Computed values

* Sr3NBi (Pm-3m): r2SCAN unit-cell parameter a 5.230 angstrom, D_calc 5.640 g/cm³, mean nearest-neighbor separation 2.832 angstrom, mean bond length at the Bi site for 12-fold coordination 3.698 angstrom [measured: a = 5.207 Å (cubic antiperovskite)]
* Zr3RhNi2Ga3 (P-62m): r2SCAN unit-cell parameter a 7.001 angstrom, lattice constant c 3.403 angstrom, D_calc 8.082 g/cm³, mean nearest-neighbor separation 2.621 angstrom, separation of the closest pair of atoms 2.565 angstrom
* Ti4BiN2S (P-6m2), Zr substituting for Ti (site 1 of 2), 1 in 16: r2SCAN unit-cell parameter a 3.264 angstrom, lattice constant c 12.09 angstrom, mean dopant-site bond length (CN = 3) 2.248 angstrom, relative variation of the volume per atom 1.457 %
* Zr4GaGe7 (C2), Zr-site Y (Y_Zr) (next to 10 Ge), 1 in 16: r2SCAN unit-cell parameter a 5.380 angstrom, b-axis lattice constant 5.380 angstrom, lattice constant c 15.41 angstrom, mean dopant-site bond length (CN = 10) 2.959 angstrom, relative variation of the volume per atom 0.950 %
* Sr3MgV2O9 (P-3m1), Si substituting for V, 1 in 6: r2SCAN unit-cell parameter a 5.453 angstrom, lattice constant c 6.690 angstrom, mean dopant-site bond length (CN = 6) 1.805 angstrom, relative variation of the volume per atom -0.868 %
* Pd7Ag5 (Pmm2): r2SCAN unit-cell parameter a 2.806 angstrom, b-axis lattice constant 8.409 angstrom, lattice constant c 8.028 angstrom
* V3W3Mo (P-1), Mo-site Ti (Ti_Mo), 1 in 4: r2SCAN unit-cell parameter a 5.133 angstrom, b-axis lattice constant 6.721 angstrom, lattice constant c 6.727 angstrom, mean dopant-site bond length (CN = 8) 2.703 angstrom, relative variation of the volume per atom 0.171 %
* CoNi2Te2 (Ibam): r2SCAN unit-cell parameter a 5.990 angstrom, b-axis lattice constant 10.44 angstrom, lattice constant c 5.178 angstrom, D_calc 8.852 g/cm³, mean nearest-neighbor separation 2.467 angstrom, separation of the closest pair of atoms 2.458 angstrom
* Ti5C4N (R-3m): r2SCAN unit-cell parameter a 3.049 angstrom, lattice constant c 37.27 angstrom
* HfS3 (P21/m), Ru substituting for S (site 2 of 3), 4.17% Ru: r²SCAN+rVV10 unit-cell parameter a 5.119 angstrom, b-axis lattice constant 3.613 angstrom, lattice constant c 8.966 angstrom, average nearest-neighbor distance at the doped site 2.257 angstrom, relative variation of the volume per atom 0.643 %
* tetragonal double perovskite Ba2YTaO6: r2SCAN unit-cell parameter a 5.965 angstrom, lattice constant c 8.481 angstrom
* In3PAsSb (P-4m2), Mg substituting for In (next to 2 As and 2 P), 1 in 12: r2SCAN unit-cell parameter a 4.342 angstrom, lattice constant c 18.75 angstrom, mean dopant-site bond length (CN = 4) 2.597 angstrom, relative variation of the volume per atom -0.606 %
* BaLaZn2Si2 (P-3m1), Zn-site Cd (Cd_Zn), 1 in 8: r2SCAN unit-cell parameter a 4.300 angstrom, lattice constant c 9.360 angstrom, mean dopant-site bond length (CN = 3) 2.575 angstrom, relative variation of the volume per atom 1.482 %
* ScV2AlO6 (R3), Ge substituting for Al, 1 in 4: r2SCAN unit-cell parameter a 5.062 angstrom, lattice constant c 13.73 angstrom, mean dopant-site bond length (CN = 6) 1.914 angstrom, relative variation of the volume per atom 1.218 %
* MgCd5S5Se (P3m1): r2SCAN unit-cell parameter a 4.169 angstrom, lattice constant c 20.32 angstrom
* B2 UAs, As-site Sn (Sn_As), 1 in 16: PBEsol unit-cell parameter a 3.463 angstrom, mean dopant-site bond length (CN = 8) 3.092 angstrom, relative variation of the volume per atom 1.137 %
* SnGe8Si3 (C2): r2SCAN unit-cell parameter a 5.679 angstrom, b-axis lattice constant 17.03 angstrom, lattice constant c 5.679 angstrom
* Pb4SnSe3Te2 (Cm): PBEsol unit-cell parameter a 7.594 angstrom, b-axis lattice constant 4.396 angstrom, lattice constant c 18.10 angstrom, D_calc 7.990 g/cm³, mean nearest-neighbor separation 3.080 angstrom, mean bond length at the Te site for 6-fold coordination 3.198 angstrom
* MnCoGe (P63/mmc): PBEsol unit-cell parameter a 4.030 angstrom, lattice constant c 5.032 angstrom, D_calc 8.753 g/cm³, mean nearest-neighbor separation 2.390 angstrom, separation of the closest pair of atoms 2.327 angstrom [measured: a = 4.067, c = 5.284 Å (neutron diffraction)]
* V3Mo3Al (P-1): r2SCAN unit-cell parameter a 5.332 angstrom, b-axis lattice constant 6.638 angstrom, lattice constant c 6.716 angstrom, D_calc 7.677 g/cm³, mean nearest-neighbor separation 2.598 angstrom, separation of the closest pair of atoms 2.546 angstrom
* monoclinic AlNbO4, Al-site Fe (Fe_Al), 12.5% Fe: HSE06 unit-cell parameter a 12.16 angstrom, b-axis lattice constant 3.771 angstrom, lattice constant c 6.482 angstrom, mean dopant-site bond length (CN = 6) 1.997 angstrom, relative variation of the volume per atom 1.108 %
* Cu4CrSe4 (I-42m), Cr-site Mo (Mo_Cr), 1 in 4: PBEsol unit-cell parameter a 5.495 angstrom, lattice constant c 11.21 angstrom, mean dopant-site bond length (CN = 4) 2.426 angstrom, relative variation of the volume per atom 0.899 %
* Ca2Rh4NiB4 (Fmmm), Ca-site Zr (Zr_Ca), 1 in 8: r2SCAN unit-cell parameter a 5.464 angstrom, b-axis lattice constant 9.235 angstrom, lattice constant c 11.22 angstrom, mean dopant-site bond length (CN = 19) 2.997 angstrom, relative variation of the volume per atom -1.218 %
* Ga2Si2O7 (P2_1/c), Ga-site Al (Al_Ga), 1 in 8: HSE06 unit-cell parameter a 4.745 angstrom, b-axis lattice constant 9.411 angstrom, lattice constant c 5.537 angstrom, mean dopant-site bond length (CN = 5) 1.873 angstrom, relative variation of the volume per atom -0.655 %